1. manganese titanium oxide Mn3Ti5O12 (space group P1): r²SCAN+U formation energy -2.89 eV/atom
2. LiPF6 (space group Cmc21): r²SCAN formation energy -2.92 eV/atom; vs experimental value: LiPF6 (R-3): formation enthalpy -2296 kJ/mol, or -2.975 eV/atom (298.15 K)
3. Cs2FeSbSe5 (space group C2/m): r²SCAN+rVV10 formation energy -0.74 eV/atom
4. KAsO3 (space group Pbcm): r²SCAN formation energy -1.66 eV/atom
5. H3BOF4 (space group Cc): PBE formation energy -2.02 eV/atom
6. Sr5Ti2O9 (space group I4/mmm): r²SCAN formation energy -3.30 eV/atom
7. lanthanum manganese nitride LaMnN2 (space group I-42d): PBE formation energy -0.68 eV/atom
8. LiFePO4 (space group P4/n): r²SCAN+U+rVV10 formation energy -2.21 eV/atom; vs experimental value: LiFePO4 (Pnma): formation enthalpy -1616 kJ/mol (high-temperature drop calorimetry)
9. Ni-Be compound Ni5Be3 (space group P4/mmm): PBEsol formation energy -0.36 eV/atom
10. MnRhGa (space group P63/mmc): r²SCAN formation energy -0.54 eV/atom
11. iron nitride FeN2 (space group Pnnm), nonmagnetic calculation: r²SCAN formation energy 0.20 eV/atom
12. Y-Sc-Pd compound YScPd (space group P-62m): PBE formation energy -0.63 eV/atom
13. cubic Sc2O3 (space group Ia-3): r²SCAN formation energy -3.86 eV/atom; vs experimental value: formation enthalpy -1909.9 kJ/mol (298 K)
14. C8N4S8 (space group P-1): r²SCAN+D4 formation energy 0.44 eV/atom
15. cesium lithium gold sulfide CsLiAu2S2 (space group Cmme): PBEsol formation energy -0.73 eV/atom
16. Rb3PtH5 (space group P4/mbm): r²SCAN formation energy -0.43 eV/atom
17. lithiated spinel LiVO2: r²SCAN+rVV10 formation energy -2.59 eV/atom
18. praseodymium magnesium oxide Pr2MgO4 (space group Cmce): PBEsol formation energy -3.12 eV/atom
19. Mn2CrCl6 (space group Pnnm): r²SCAN+U+rVV10 formation energy -1.52 eV/atom
20. rubidium lead gold oxide RbPb2AuO4 (space group P4mm): HSE06 formation energy -0.82 eV/atom
21. silver chloride Ag5Cl7 (space group P1): HSE06 formation energy -0.47 eV/atom
22. fergusonite YNbO4 (space group C2/c): r²SCAN+U formation energy -3.56 eV/atom
23. silver zinc gallium sulfide AgZn2GaS4 (space group Pmn21): HSEsol formation energy -0.80 eV/atom
24. Zr-Mn-Ni compound Zr2Mn3Ni (space group R-3m): r²SCAN formation energy -0.25 eV/atom
25. Mg2AsI (space group R-3m): r²SCAN formation energy -0.87 eV/atom
26. sodium manganese chromium fluoride NaMnCrF6 (space group R-3): PBE formation energy -2.59 eV/atom
27. magnesium vanadium boride Mg2VB6 (space group P6/mmm): PBE formation energy -0.32 eV/atom
28. potassium manganese iodide K2MnI6 (space group P21/c): r²SCAN+U+rVV10 formation energy -0.95 eV/atom
29. praseodymium bismuth telluride PrBiTe (space group P4/nmm): r²SCAN formation energy -1.32 eV/atom
30. cesium bismuth niobium oxide Cs2BiNbO6 (space group C2/m): r²SCAN formation energy -1.96 eV/atom
31. nickel niobium oxide NiNb2O6 (space group P42/mnm): r²SCAN+U formation energy -2.62 eV/atom
32. α-Bi2O3 (space group P21/c), nonmagnetic calculation: r²SCAN formation energy -1.28 eV/atom; vs experimental value: Bi2O3 (P21/c): formation enthalpy -138 kcal/mol (298 K)